First-principles data

crystal; symmetry; system; observed; method; result
Ag3SbS4; Pmn2_1, orthorhombic; -; -; G₀W₀@r2SCAN, with spin-orbit coupling where it matters, averaged at 300 K, over all directions; ⟨m_e*⟩ (G₀W₀) 0.167 m0
Aurivillius-phase barium bismuth tantalate; I4/mmm, tetragonal; -; -; r²SCAN; calculated E_g 2.62 eV
BaCdPF; P4/nmm, tetragonal; -; -; G0W0 with spin-orbit coupling; calculated E_g 2.09 eV
Hg2SnGeP4; I-4, tetragonal; -; -; r2SCANh; volume per atom 23.7 Å³/atom
NaBeSb; P6_3/mmc, hexagonal; -; -; HSE; enthalpy of formation -0.27 eV atom⁻¹
antifluorite dirubidium oxide; Fm-3m, cubic; -; -; r2SCAN with the gap of HSE06, with independent particles; "extinction coefficient k of the film at 193 nm 0.28; real part of the film's complex refractive index at 193 nm 1.99"
SnWO4; P213; -; bulk modulus 22.9 GPa (powder, synchrotron XRD in a diamond-anvil cell); r²SCAN; B_0 19 GPa
YbSe2; I4/mcm, tetragonal; temperature: 300; -; HSE; c-axis κ_l at T = 300 K obtained by solving the BTE at the HSE06 level 2.33 W m⁻¹ K⁻¹
Mg2ZnSeS2; Cmc2_1, orthorhombic; -; -; r²SCAN; "shear modulus G 23 GPa; E-modulus 61 GPa"
wakefieldite (yttrium orthovanadate); -; temperature: 300; thermal conductivity 8.9 W/(m K) (in the basal plane, 295 K, quasi-one-dimensional flash method); r²SCAN; "κ_L along the highest-κ direction at 300 K (r2SCAN, BTE) 11.30 W m⁻¹ K⁻¹; Tr(κ_L)/3 of the isotopically pure material at 300 K (BTE, r2SCAN functional) 9.14 W m⁻¹ K⁻¹; 4-phonon to total scattering rate ratio for heat-carrying modes (phonon BTE, r2SCAN, 300 K) 8.8 %; κ-weighted median phonon MFP (r2SCAN, BTE, 300 K) 24.1 nm; phononic thermal conductivity κ_ph parallel to the crystallographic a axis at 300 K from the BTE at the r2SCAN level 8.04 W m⁻¹ K⁻¹; κ_lat,b (300 K, BTE, r2SCAN) 8.04 W m⁻¹ K⁻¹"
Ta2BC; Cmcm, orthorhombic; -; -; the Boltzmann equation for a metal (on r2SCAN's electron-phonon coupling, with PBEsol's spin-orbit correction); "r2SCAN electron mean free path at 300 K, including any spin-orbit correction 4.6 nm; r2SCAN electron-phonon resistivity at 300 K, SOC-corrected where applicable 35.44 uOhm cm; r2SCAN resistivity of a square wire of width 8 nm at 300 K, including any spin-orbit correction 41.4 uOhm cm; electron transport relaxation time τ_tr at 300 K (Drude model, r2SCAN, incl. any SOC correction) 5.8 fs; resistivity anisotropy ρ_max/ρ_min 1.40; electron-phonon resistivity at 300 K along the direction of highest conductivity 30.24 uOhm cm"
ordered Sr0.5Ca0.5O2; C2, monoclinic; gap: HSE06, wavelength: 589, thickness: 500; -; an independent-particle absorption spectrum (r2SCAN, shifted to HSE06's gap); "calculated offset of the absorption edge above E_g 0.55 eV; RI at 589 nm 1.75; optical anisotropy Δn (589 nm) 0.188"
A15 Zr3Sn; Pm-3n, cubic; -; -; r²SCAN; net magnetization 0.25 μ_B/atom
BaMn2O(PO4)2; Pnma, orthorhombic; -; -; a learned potential, quasi-harmonic to first order, on a structure that the potential relaxed and DFT didn't; linear thermal expansion coefficient α_c at 300 K calculated with a machine learning interatomic potential -2.7 ppm/K
As6O6S2; P-1, triclinic; -; -; r2SCAN, intrinsic part, bands filled at 300 K; "collinear spin Hall conductivity from r2SCAN with spins parallel to the spin current 0 ħ/e S/cm; σ_SH (r2SCAN) 1 ħ/e S/cm"
Sc2AgTl; Fm-3m, cubic; (211) face; -; r2SCAN+rVV10; work function 3.73 eV
PbReO4Cl; Pmn21; -; -; Meep, on r2SCAN+rVV10 with the gap of HSE06; flat-lens zone efficiency η under 633 nm illumination 40.7 %
Ca3AlAs3; Pnma, orthorhombic; -; -; r2SCAN+rVV10; net magnetization 0.00 μ_B/atom
GeSi2O6; C2, monoclinic; (001) face; -; r²SCAN; surface energy 0.59 J/m²
pretulite (scandium orthophosphate); -; -; -; a calculation of effective masses (r2SCAN on HSE06's structure, without spin-orbit coupling); "energy separation between the CBM and the opposite-spin conduction band edge 0.00 eV; CB to CB+1 separation ΔE at the CBM k-point 0.08 eV; minimum splitting between the top two valence bands near the VBM 0.15 eV; smallest principal effective mass of holes 1.95 m0; hole effective mass in the heaviest direction 7.69 m0; energy separation between the VBM and the opposite-spin valence band edge 0.00 eV"
MgBe2Se3; Cmc21; -; -; TASK; calculated TASK band gap indirectness (E_dir − E_g) 0.00 eV
Ca3Ni2Zn2P4; P-3m1, trigonal; -; -; r²SCAN; volume per atom 18.2 Å³/atom
K3DyV2O8; P-3m1, trigonal; -; -; r²SCAN; enthalpy of formation -2.81 eV atom⁻¹
monoclinic niobium ditelluride; -; -; -; r²SCAN; "v_F (rms) 3.61 10⁵ m/s; r2SCAN Drude plasma frequency averaged in the layer plane 2.47 eV"